Formula	Space group	Case	Functional	Remark	Result	experiment
MoS₃SeW	No. 6	2D sheet, 1 ML	HSEsol	-	calculated minimum direct band gap 2.249 eV	-
GeNi₂Si	No. 26	-	BLYP	-	DOS near EF (about ±0.2 eV) 0.283 states/eV per atom	-
PtSnTe₄	-	film, in (110) orientation,, approximately 11 Å thick, {100} in cubic notation	GGA-PBEsol	-	lattice constant a 11.29 Å; b-axis length 11.36 Å; mean nearest-neighbour distance 2.690 Å; distance between the outermost atomic planes 8.830 Å	-
YVO4	I41/amd	(110) surface, 7.5 Å film	WC	-	ionization potential (IP) 7.27 eV	-
2H-CSi	No. 186	(101̄0) facet, 10.7-Å-thick slab passivated with hydrogen	PBE+D3	-	ionization potential (IP) 4.94 eV	-
Cu₂IN₂Sc	No. 187	-	r²SCAN	-	lattice constant a 3.267 Å; unit-cell edge length c 9.427 Å	-
Cu₄Li₃NaO₄	No. 44	-	PBEsol+U	doubtful: it includes the strain energy of another functional's geometry	mixing energy relative to LiCuO and NaCuO in the I4/mmm structure 47.35 meV atom⁻¹	-
HgMg₂STe₃Zn	No. 25	-	GGA-PBEsol	-	average bond length from Zn to its 4 closest atoms 2.545 Å	-
Ba₂O₈Si₂Zr	No. 100	-	SevenNet-0 (machine-learned potential)	-	E_form -3.09 eV per atom	-
S₄SnTi	No. 82	-	LDA	-	calculated widest gap in the density of states around EF 0.765 eV; calculated HOMO-LUMO gap 0.765 eV	-
N₂TiZr	No. 187	-	PET-OMat-S (machine-learned potential)	-	mean atomic volume 10.9 Å³ per atom	-
tetradymite-type Sb2SeTe2	R-3m	sheet, 2 layers	HSE03	-	calculated electronic band gap 0.53 eV	bulk Sb2SeTe2 (R-3m): band gap 0.34 eV (296 K, optical transmission)
Ge₄SSe₃	No. 6	Bi substituting for Se (site 3 of 3), 16.7% Bi substitution	rev-vdW-DF2	-	lattice constant a 4.247 Å; b-axis length 3.914 Å; unit-cell edge length c 11.51 Å; avg. dopant–NN distance (3 neighbors) 2.899 Å; change in cell volume per atom 4.718 %	-
O₄TaV	No. 65	-	GGA-PBE	-	DOS near EF (about ±0.4 eV) 0.486 states/eV per atom; DOS spin polarization near EF 91.45 %; largest single-site spin moment (m_max) 1.757 Bohr magnetons	-
ε-Ag₃Sn	No. 59	Pd substituting for Ag (site 1 of 2), substituted fraction x = 1/24	r²SCAN	-	DOS near EF (about ±0.4 eV) 0.258 states/eV per atom	-
Al₅As₂P₂Sb	No. 44	(010) facet, film thickness 8.1 Å	HSE	-	EA 4.01 eV	-